Computed values

* NaGaSSe, atomically thin sheet: HSEsol theoretical VBM–CBM gap 0.00 eV
* ThB2C [R-3m]: r2SCAN meta-GGA formation energy -0.62 eV/atom
* HfTaNb4N6 [P3m1]: PET-OMat-S (machine-learned potential) average volume per atom 11.2 Å3/atom
* Cs<sub>2</sub>MnFeS<sub>4</sub> [Imm2]: PET-OMat-S (machine-learned potential) (remark: not the ground state) Hill-averaged shear modulus G<sub>H</sub> 6.49 GPa, Young's modulus E in the Hill approximation 17.05 GPa
* Ag<sub>3</sub>ScF<sub>2</sub>Cl<sub>4</sub> [I4/mmm]: DFT (PBE) conduction-band effective mass 0.58 m_0
* Co<sub>3</sub>Pt<sub>2</sub>Cu<sub>3</sub> [P4mm], -3% biaxial strain in the (001) plane: DFT (PBEsol) lattice strain perpendicular to the (001) planes 3.748 %
* In2GaAlAs4 [P3m1]: DFT (PBE) ρ 4.887 g cm⁻³, average nearest-neighbor distance 2.553 Å, lattice constant a 4.205 Å, unit-cell parameter c 13.89 Å, mean distance between the arsenic site and the 4 closest atoms 2.587 Å
* HfSi [Fm-3m]: DFT (PBE) (remark: doubtful: it includes the strain energy of another functional's geometry) total-energy difference E − E_Pnma 253.3 meV per atom
* TiCu [P-6m2], at 7.5 GPa: DFT (PBEsol) average volume per atom 13.0 Å3/atom [experiment: TiCu (P4/mmm) at ambient pressure: volume = 14.08 Å³/atom (diffraction)]
* HgZnSSe [R3m]: DFT (PBE) stiffness matrix element C44 17.93 GPa, ν<sub>H</sub> 0.332, polycrystalline longitudinal sound velocity 3.603 km/s, polycrystalline transverse sound velocity 1.806 km/s, Debye temperature Θ<sub>D</sub> from the average sound velocity 205.2 K
* ordered Mg<sub>0.5</sub>Zn<sub>0.5</sub>Te [R3m], -1.5% uniaxial strain along [11-20], other dimensions held: MACE-MPA-0 (machine-learned potential) energy relative to the unstrained structure 1.534 meV per atom, uniaxial stress (tension positive) -1.029 GPa
* NbN [I41md], -0.75% biaxial strain in the (001) plane: DFT (PBE) frequency of the lowest Γ-point optical mode (negative values denote imaginary frequencies) 217.6 cm^-1
* Co<sub>3</sub>Cu<sub>3</sub>Cd<sub>2</sub>N<sub>2</sub> [P-4m2], +0.8% biaxial strain in the (001) plane: DFT (PBE) theoretical VBM–CBM gap 0.00 eV
* PbSnH4 [P4/nmm]: rVV10 frequency of the lowest Γ-point optical mode (negative values denote imaginary frequencies) -749.4 cm^-1
* TiNbC [P3m1]: DFT (PBE) mean density of states in a window of roughly ±0.2 eV centred on E<sub>F</sub> 1.017 states/eV per atom, average electron speed at the Fermi level 2.503 10⁵ m/s
* ZrSi<sub>2</sub>C<sub>2</sub>Sn [Imm2]: r2SCAN meta-GGA mean density of states in a window of roughly ±0.2 eV centred on E<sub>F</sub> 0.424 states/eV per atom
* KClF<sub>4</sub> [I4/mcm]: PET-MAD-S 1.6 (machine-learned potential) bulk elastic modulus 22 GPa
* In<sub>7</sub>P<sub>6</sub>As [Imm2], -0.5% uniaxial strain along [001]: PET-OMat-S (machine-learned potential) energy relative to the unstrained structure 0.104 meV per atom, uniaxial stress (tension positive) -0.254 GPa
* alpha-W: DFT (PBEsol) bulk elastic modulus 326 GPa [experiment: bulk modulus = 300 GPa (bcc, single crystal, 298 K, derived from measured single-crystal elastic constants)]
* MgCo<sub>3</sub>O<sub>4</sub> [P3m1]: rigid-ion Morse (force field) (remark: not the ground state; without LO-TO splitting) highest Γ-point phonon frequency 642 cm^-1
* Pb3Si4C3Ge4 [R3m]: r2SCAN+rVV10 formation energy 0.50 eV/atom
* simple cubic Sn: PET-OMAD-S (machine-learned potential) average volume per atom 27.8 Å3/atom [experiment: Sn (I41/amd): volume = 27.05 Å³/atom (diffraction)]
* 3C-SiC [F-43m]: revPBE (remark: without LO-TO splitting) highest Γ-point phonon frequency 763 cm^-1 [experiment: highest zone-centre phonon = 797.5 cm⁻¹ (3C (zinc blende), 292 K, FTIR reflectance)]
* Ta<sub>6</sub>Mo [C2/m], +3% uniaxial strain along [010]: optB88-vdW theoretical VBM–CBM gap 0.00 eV